Simulation summary

tetragonal ordered ZrCuAgIn₀.₅Al₀.₅ [P4̄m2, no. 115]
functional: MACE-MPA-0 (machine-learned potential)
minimum optical phonon frequency ω_min at the Γ point (imaginary modes negative): 29.18 cm⁻¹

Li2HfZnIn2 [I4mm]
functional: optB86b-vdW
density of electronic states g(E) within roughly 0.4 eV on either side of the Fermi level: 0.374 states/eV per atom

rhombohedral RhRbS₂ [R3̄m, no. 166]
functional: TASK
electron effective mass m*: 0.50 m₀

Ti2Pd [P4/nmm]
functional: GGA-PBEsol
E_f: -0.33 eV per atom

orthorhombic ordered Cd₀.₅Zn₀.₅S₀.₅Se₀.₅ [Pmm2, no. 25], -1.2% isotropic strain within the (001) plane
functional: HSE06 hybrid DFT
computed E_g: 2.00 eV
experiment: Cd0.5Zn0.5S0.5Se0.5 (wurtzite, P63mc): band gap = 2.45 eV (film, 300 K, optical transmission)

monoclinic ScSb₂Se₂S₂Br [C2/m, no. 12], +1% axial strain in the [010] direction
functional: DD-r2SCANH
computed minimum vertical band gap: 2.066 eV

tetragonal AlIn₂Zr [I4/mmm, no. 139]
functional: SCAN+rVV10
atomic volume: 20.3 A^3/atom

tetragonal Ga₃Y₄Mg [P4/mmm, no. 123]
functional: MS2
remark: doubtful: it includes the strain energy of another functional's geometry
E_f: -0.52 eV per atom